{"compound": "Cu (copper)", "space_group": "I4/mmm", "measured": "Cu (Fm-3m): shear modulus 46 GPa (298 K, annealed); Cu (phase not stated): Young's modulus 120 GPa (173 K), Poisson's ratio 0.34 (298 K, approximate, includes dilute alloys)", "method": "EAM (force field)", "remark": "doubtful: it relaxed to a cell whose proportions differ from the given one's by over 8%", "shear modulus (Hill average) [GPa]": 31.67, "Young's modulus (Hill average) [GPa]": 87.67, "elastic constant C11 [GPa]": 131.3, "elastic constant C12 [GPa]": 123.6, "elastic constant C44 [GPa]": 87.92, "Poisson's ratio (Hill average)": 0.384}
{"compound": "Ba2ZrTiO6", "space_group": "Fm-3m", "measured": "Ba2ZrTiO6 (alloy, Pm-3m): band gap 3.3 eV (diffuse reflectance)", "method": "HSEsol", "theoretical band gap [eV]": 3.79}
{"compound": "Ga2 In3 Sb5", "space_group": "Cm", "system": "+2.4% strain applied along the [100] axis", "method": "PET-MAD-S 1.6+D3(BJ) (machine-learned potential)", "volume [Å³/atom]": 32.3}
{"compound": "Se (selenium)", "space_group": "C2/m", "method": "PBEsol+D3(BJ)", "mean Fermi velocity [10⁵ m/s]": 5.501}